Computed values

DFT-HSE06 predicts that CaPdCl$_{4}$ in I4/mcm, tetragonal has a volume of 23.7 Å³/atom. DFT-HSE06 predicts that SrTl$_{2}$MoWO$_{8}$ in R3m, rhombohedral has a volume of 18.2 Å³/atom. PET-MAD-S 1.6 (machine-learned potential) gives In$_{3}$Te$_{2}$ in R$\bar{3}$m, rhombohedral a volume of 30.7 Å³/atom. DFT-PBEsol gives HfTiCu$_{3}$ in P4mm, tetragonal a volume of 14.3 Å³/atom. DFT-PBEsol predicts that CaPdSn4 in Cmcm has a volume of 24.4 Å³/atom. DFT-PBEsol gives Sc$_{6}$FeAg$_{2}$ in Amm2, orthorhombic a volume of 20.1 Å³/atom. PET-OMat-S (machine-learned potential) predicts that Pt4GeTe5 in R-3m (+2.4% biaxial strain in the (11-20) plane) has a volume of 23.1 Å³/atom. MACE-MPA-0 (machine-learned potential) predicts that Sr$_{3}$NiAs$_{2}$O$_{9}$ in P$\bar{3}$m1, trigonal has a volume of 11.9 Å³/atom. DFT-PBEsol gives Na2BaSrB2O6 in Cm (+1% biaxial strain in the (100) plane) a volume of 12.9 Å³/atom. DFT-HSE06 gives Ba$_{2}$Ca$_{2}$AsBiS in I4mm, tetragonal a volume of 34.3 Å³/atom. DFT-PBEsol gives ordered Ba$_{0.25}$Sr$_{0.75}$AuSi in C2/m, monoclinic a volume of 24.6 Å³/atom. In experiments on NaAlSe2 (C2/c), the volume is 24.88 Å³/atom (diffraction). DFT-HSE06 gives NaAlSe$_{2}$ in I$\bar{4}$2d, tetragonal a volume of 26.4 Å³/atom.